DFT results

With r2SCAN+rVV10, we obtain for Re substituting for Ga (site 2 of 2) in gamma-GaSe (R3m) (7.14% Re) a cell length a of 3.760 Å, a lattice parameter c of 24.01 Å, a mean distance between the dopant and its 4 nearest neighbours of 2.403 Å and a lattice volume change on a per-atom basis of -0.091 %.
Calculations on VSe2 (Cmce) with rVV10 yield a cell length a of 3.389 Å, a length of lattice vector b of 5.850 Å, a lattice parameter c of 25.45 Å, a density of 5.499 g/cm³, a mean NN distance of 2.524 Å and an avg. interlayer spacing of 6.363 Å.
With GGA-PBEsol, we obtain for Lu substituting for Hf in HfTiF6 (Fm-3m) (1 in 4) a cell length a of 8.150 Å and a mean distance between the dopant and its 6 nearest neighbours of 2.114 Å.
With GGA-PBEsol, we obtain for niobium on the tantalum site (Nb(Ta)) in MgTaRh2 (P4/mmm) (substituted fraction x = 1/8) a cell length a of 3.026 Å, a lattice parameter c of 6.671 Å, a mean distance between the dopant and its 8 nearest neighbours of 2.755 Å and a lattice volume change on a per-atom basis of -0.365 %.
With r²SCAN, we obtain for a substitutional platinum atom (Pt(W)) (12-fold site) in W (tungsten) (Pm-3n) (substituted fraction x = 1/32) a cell length a of 5.048 Å, a mean distance between the dopant and its 12 nearest neighbours of 2.829 Å and a lattice volume change on a per-atom basis of -0.378 %.
Calculations on a sheet of AsP with r²SCAN yield a cell length a of 3.434 Å, a length of lattice vector b of 5.928 Å and a thickness between the outermost atoms of 1.427 Å.
Calculations on boron on the carbon site (B(C)) (site 2 of 4) in TiSi6C7 (Imm2) (B doping level: 7.14%) with r²SCAN yield a cell length a of 3.108 Å, a length of lattice vector b of 22.07 Å, a lattice parameter c of 4.449 Å, a mean distance between the dopant and its 4 nearest neighbours of 1.972 Å and a lattice volume change on a per-atom basis of 1.697 %.
With r²SCAN, we obtain for Zr4NiGa (I422) a cell length a of 6.711 Å, a lattice parameter c of 5.143 Å, a density of 7.073 g/cm³, a mean NN distance of 2.748 Å and a smallest interatomic separation of 2.572 Å.
With HSE, we obtain for Ca2Pb4Te3Se3 (Pmmm) a cell length a of 4.451 Å, a length of lattice vector b of 6.324 Å, a lattice parameter c of 13.40 Å, a density of 6.730 g/cm³, a mean NN distance of 3.133 Å and a mean interatomic distance between tellurium and its 6 nearest neighbouring atoms of 3.156 Å.
With r²SCAN, we obtain for nitrogen on the carbon site (N(C)) in YScCS (P63mc) (substituted fraction x = 1/8) a cell length a of 3.572 Å, a lattice parameter c of 12.38 Å, a mean distance between the dopant and its 6 nearest neighbours of 2.432 Å and a lattice volume change on a per-atom basis of -0.950 %.
Calculations on BaCu3O4 (Cmmm) with r²SCAN yield a cell length a of 5.509 Å, a length of lattice vector b of 10.97 Å and a lattice parameter c of 3.954 Å. In experiments on it, a = 5.54, b = 10.97, c = 3.94 Å (diffraction, on the paper's own axes).
With r²SCAN, we obtain for indium on the palladium site (In(Pd)) (site 3 of 3) in Pd5Sn (C2/m) (substituted fraction x = 1/30) a cell length a of 8.841 Å, a length of lattice vector b of 4.037 Å, a lattice parameter c of 5.593 Å, a mean distance between the dopant and its 12 nearest neighbours of 2.847 Å and a lattice volume change on a per-atom basis of 1.155 %.